Q: What does HSE06 give for ordered Al1.5Ga0.5O3 [#7] (+2% strain along the [010] axis, no transverse cell relaxation)?
A: The computed band gap is 6.12 eV.
As measured, Al1.5Ga0.5O3 (alloy, R-3c) has a band gap of 7.88 eV (film, XPS energy-loss onset).

Q: What does LDA give for Al5Ti [#167]?
A: The computed band gap is 0.00 eV.

Q: What does DD-r2SCANH give for rhombohedral aluminium carbide ((10-10) biaxial strain, ε = -1%)?
A: The computed band gap is 2.31 eV.
Experiment gives unstrained Al4C3 (R-3m) a band gap of 2.0 eV (approximate value).

Q: What does PBEsol give for Ni2CuSi [#140] (keeping the PtNi2Si lattice)?
A: The computed band gap is 0.00 eV.

Task: estimate the PBEsol+SOC result for Mn2SrSb2 [#139] (pressure: 0.5 GPa) (remark: doubtful: the gap is so narrow that the bands may be crossed or inverted).
Answer: computed band gap 0.05 eV

Task: estimate the HSEsol result for Pd3Se2 [R32] (at 2.5 GPa).
Answer: computed band gap 0.00 eV

Q: What does HSE06 give for CuLiNaPS4 [#82] ((001) biaxial strain, ε = +0.8%)?
A: The computed band gap is 3.19 eV.

Q: What does HSE06 give for CuPt-ordered GaP0.5As0.5 [#160] ((0001) biaxial strain, ε = -0.5%)?
A: The computed band gap is 1.95 eV.
Measurements on unstrained GaP0.5As0.5 (alloy, F-43m) find a band gap of 2.05 eV.

Task: estimate the HSE06 result for ZnHg2CdS4 [#8].
Answer: computed band gap 1.33 eV

Q: What does mBEEF give for RbSiH2 [#5]?
A: The computed band gap is 2.66 eV.

Q: What does AM05 give for ZnTi4 [#139] ((100) biaxial strain, ε = -2.4%)?
A: The computed band gap is 0.00 eV.

Task: estimate the HSE12 result for mercury indium selenide [#111].
Answer: computed band gap 1.75 eV
Experimentally, HgIn2Se4 (I-4) has a band gap of 1.58 eV (experimental column of Table 2).

Q: What does LDA give for In5PdSc [#123]?
A: The computed band gap is 0.00 eV.

Q: What does rVV10 give for CuSe [Pmmn] (on the lattice of CuTe)?
A: The computed band gap is 0.00 eV.

Task: estimate the optB86b-vdW result for Hg2MgSe3 [#8] (remark: doubtful: the gap is so narrow that the bands may be crossed or inverted).
Answer: computed band gap 0.06 eV

Task: estimate the PBEsol result for indium(III) nitride [#160].
Answer: computed band gap 0.00 eV
Experiment gives InN (wurtzite, P63mc) a band gap of 0.7 eV (298 K, approximate).

Task: estimate the HSE06 result for CuTiZr [#107].
Answer: computed band gap 0.00 eV

Task: estimate the rVV10 result for HfSe2 [R-3m].
Answer: computed band gap 0.35 eV
Experimentally, HfSe2 (P-3m1) has a band gap of 1.1 eV.

Q: What does HSE06 give for NiAu5 [#123] (keeping the Pt5Ni lattice)?
A: The computed band gap is 0.00 eV.

Task: estimate the r2SCAN result for ZnCd2Al2S6 [P1].
Answer: computed band gap 2.69 eV

Task: estimate the MS-PBEl result for FePt [P4/nmm] (remark: doubtful: it relaxed to a cell whose proportions differ from the given one's by over 8%).
Answer: computed band gap 0.00 eV
Experiment gives FePt (P4/mmm) a band gap of 0 eV (metallic, no gap).

Q: What does HSE06 give for ZrRu2Sb [P4/mmm]?
A: The computed band gap is 0.00 eV.

Task: estimate the HSE06 result for tetragonal platinum monosulfide (+1.5% shear, axes [110] and [001]).
Answer: computed band gap 1.64 eV
Experimentally, unstrained PtS (P42/mmc) has an optical gap of 1.4 eV (at an unstated temperature, by diffuse reflectance).

Task: estimate the OFR2 result for VInSe2 [#187].
Answer: computed band gap 0.00 eV